Simulation summary

Pt2MgGa (P4/mmm) | PBEsol | frequency of the lowest Γ-point optical mode (negative values denote imaginary frequencies): 65.10 cm⁻¹ | phonon-induced electrical resistivity parallel to the basal plane at 300 K: 5.903 μΩ-cm | c-axis electron-phonon resistivity at 300 K: 5.445 μΩ-cm | electron-phonon coupling constant λ: 0.236 | electron mean free path (EMFP) at 300 K: 28.23 nm
Pb2BeMgAs4 (I-4) | r2SCAN | frequency of the lowest Γ-point optical mode (negative values denote imaginary frequencies): 52.52 cm⁻¹
CsLiS2 (Imm2) | r2SCAN (remark: doubtful: it relaxed to a cell whose proportions differ from the given one's by over 8%) | volume: 37.0 Å³/atom
PbThRb2S4 (P2/m) | PBEsol+SOC (remark: doubtful: it includes the strain energy of another functional's geometry) | formation energy per atom: -1.38 eV/atom
Ag2FeVS4 (Amm2) | PBEsol (remark: not the ground state) | formation energy per atom: -0.34 eV/atom
GaScAg2Se4 (I-4) | PBEsol (remark: doubtful) | hole conductivity effective mass (directional harmonic mean): 2.169 m_e
Br3F (Cmc21) | PBEsol+D3 | calculated E_gap: 0.98 eV
Au2ZrHf (P4mm) | PBEsol | direction-averaged ρλ: 13.45 10⁻¹⁶ Ω m² | ab-plane ρ × λ: 12.09 10⁻¹⁶ Ω m² | ρλ product along [001]: 17.37 10⁻¹⁶ Ω m² | polycrystalline Poisson's ratio ν (Hill average): 0.307 | longitudinal wave velocity of the polycrystalline aggregate: 4.073 km s⁻¹ | v_t (polycrystal): 2.150 km s⁻¹
BeO (P42/mnm), +1% uniaxial strain along [110] | LDA | frequency of the lowest Γ-point optical mode (negative values denote imaginary frequencies): 183.7 cm⁻¹
Li3SeH (Pm-3m) | PBEsol on HSE06 bands+SOC | isotropically averaged electron mobility μ_e at 300 K: 96.29 cm2/V·s | direction-averaged hole drift mobility at 300 K: 56.46 cm2/V·s
Al3ScInN5 (R3m) | PBEsol | effective mass of electrons: 0.29 m_e
HfSnO3 (R3m), started as R3c | RPA@r²SCAN | formation energy per atom: -2.70 eV/atom
SnCd4S5 (I4/mmm) | rev-vdW-DF2 | electronic DOS in a window of about ±0.2 eV centered on the Fermi energy: 0.110 states/eV per atom
AlInP2 (P3m1), +3% biaxial strain in the (0001) plane, other dimensions held | HSE06 | calculated direct gap E_g,dir: 2.109 eV; vs experimental value: In0.5Al0.5P (zincblende random alloy, F-43m): smallest direct gap 2.6 eV (film, low-temperature optical absorption)
RbCs3Br4 (Cmmm) | PBEsol | calculated direct gap E_g,dir: 4.266 eV
K3LuNb2O8 (P-3m1) | LDA (remark: doubtful) | hole conductivity effective mass (directional harmonic mean): 4.203 m_e
SnHfCa2O6 (C2/m), on the lattice of Sr2HfSnO6 | r2SCAN | total (electronic + ionic) dielectric constant: 44.6
CaCsAs (P4/nmm) | r2SCAN (remark: doubtful) | hole conductivity effective mass (directional harmonic mean): 1.284 m_e
ZnHgCd2S4 (Pmm2) | PBEsol | calculated E_gap: 0.68 eV
Sr2NiAuP2 (P-6m2) | r2SCAN | electronic DOS in a window of about ±0.2 eV centered on the Fermi energy: 0.386 states/eV per atom
TiYLa2 (Pmmm), on the lattice of La2YSc | MS0 (remark: doubtful: it relaxed to a cell whose proportions differ from the given one's by over 8%) | electronic DOS in a window of about ±0.2 eV centered on the Fermi energy: 1.402 states/eV per atom | ⟨v_F⟩: 2.505 10⁵ m/s
MgCd5S4TeSe (Cm) | mBEEF | formation energy per atom: -0.81 eV/atom
TaMo5 (Cmmm) | PBEsol (remark: without LO-TO splitting) | maximum zone-center phonon frequency (no LO-TO splitting): 271 cm⁻¹
Sn2SrCs2Se3S (Cm) | PBEsol | v_t (polycrystal): 1.516 km s⁻¹ | θ_D from elastic constants: 156.7 K
InAgAuNi (I-4m2) | HSE06 | calculated E_gap: 0.00 eV
In2GaAsBi2 (Cm) | PBEsol (remark: without LO-TO splitting) | maximum zone-center phonon frequency (no LO-TO splitting): 151 cm⁻¹
Zn2Zr3Y2 (R3m) | PET-MAD-S 1.6 (machine-learned potential) | arithmetic mean of the Voigt and Reuss shear moduli: 31.05 GPa | Young's modulus (Voigt–Reuss–Hill average): 80.88 GPa | stiffness matrix element C11: 126.8 GPa | stiffness matrix element C12: 50.57 GPa | stiffness matrix element C13: 33.62 GPa | stiffness matrix element C33: 125.2 GPa
SnMg2O4 (Pbam), on the lattice of Cd2SnO4 | r2SCAN | calculated direct gap E_g,dir: 2.780 eV
YGaF6 (Fm-3m), +2% biaxial strain in the (001) plane | HSE06 | calculated direct gap E_g,dir: 8.706 eV
In2MgBa (Fm-3m) | PET-OMAD-S (machine-learned potential) | volume: 28.5 Å³/atom
HfIrPtNi (Pmmm), on the lattice of TiIrPtNi | PBEsol | net magnetic moment μ: 0.00 μ_B/atom
AlGaPd2Cd4 (P-6m2), on the lattice of Mg4Pd2GaAl | LAK | electronic DOS in a window of about ±0.2 eV centered on the Fermi energy: 0.213 states/eV per atom